DFT results

We ran LDA on Ga2Al2P2AsSb in Pmm2, no. 25 and found that its calculated smallest valence-to-conduction band gap at the same k-point is 0.525 eV. When tetragonal calcium chloride is calculated with HSE06, the calculated smallest valence-to-conduction band gap at the same k-point is 6.795 eV. When CaCl2 (Pnnm) is measured, the band gap is 10.5 eV (single crystal, XPS and quantum yield). When the cesium cadmium thallium chloride CsCdTlCl6 in P312, no. 149 (-0.75% isotropic strain within the (0001) plane) is calculated with HSE06, the calculated smallest valence-to-conduction band gap at the same k-point is 3.490 eV. When In4Al3As2Sb5 in R3m is calculated with HISS, the calculated smallest valence-to-conduction band gap at the same k-point is 0.470 eV. When ZrSnS3Se in Cm, no. 8 is calculated with r2SCAN+D3(BJ), the calculated smallest valence-to-conduction band gap at the same k-point is 0.869 eV. When Rb2PdAsP in P21/m (-1.2% biaxial strain in the (001) plane) is calculated with DD-RSH-CAM, the calculated smallest valence-to-conduction band gap at the same k-point is 2.334 eV. When RhBa4AsBrCl in P2/m, no. 10 (uniaxial strain ∥ [010]: +1%) is calculated with PBEsol, the calculated smallest valence-to-conduction band gap at the same k-point is 0.982 eV. We ran LDA on KTaO3 in Pm-3m and found that its calculated smallest valence-to-conduction band gap at the same k-point is 2.701 eV. Experiment gives it a smallest direct gap of 4.35 eV (single crystal, spectroscopic ellipsometry). We ran mBJ on the gold iridium sulfide AuIrS2 in R-3m, no. 166 (uniaxial strain ∥ [0001]: -2%) and found that its calculated smallest valence-to-conduction band gap at the same k-point is 2.112 eV. When ScSbO4 in Cmmm, no. 65 is calculated with DSH, the calculated smallest valence-to-conduction band gap at the same k-point is 4.727 eV. We ran DSH+SOC on PbO2 (lead dioxide) in I4/m, no. 87 (uniaxial strain ∥ [110]: -1.5%) and found that its calculated smallest valence-to-conduction band gap at the same k-point is 2.452 eV. We ran OFR2 on AuY2LiO2Te2 in P-4m2, no. 115 (uniaxial strain ∥ [100]: +1.6%) and found that its calculated smallest valence-to-conduction band gap at the same k-point is 1.475 eV. We ran evGW0@r2SCAN on TlLi2AsI6 in R-3, no. 148 (uniaxial strain ∥ [0001]: +2%) and found that its calculated smallest valence-to-conduction band gap at the same k-point is 3.383 eV. We ran HSE06 on InAl3As2Sb2 in R3m (+3% biaxial strain in the (0001) plane, other dimensions held) and found that its calculated smallest valence-to-conduction band gap at the same k-point is 0.878 eV, its E_strained − E_unstrained is 21.28 meV/atom and its mean biaxial stress (tension positive) is 3.873 GPa. When Cd2SiSeS3 in P1, no. 1 is calculated with MGGAC, the calculated smallest valence-to-conduction band gap at the same k-point is 3.092 eV. We ran HSE06 on the sodium zirconium bromide Na2ZrBr6 in Fm-3m, no. 225 and found that its calculated smallest valence-to-conduction band gap at the same k-point is 3.623 eV.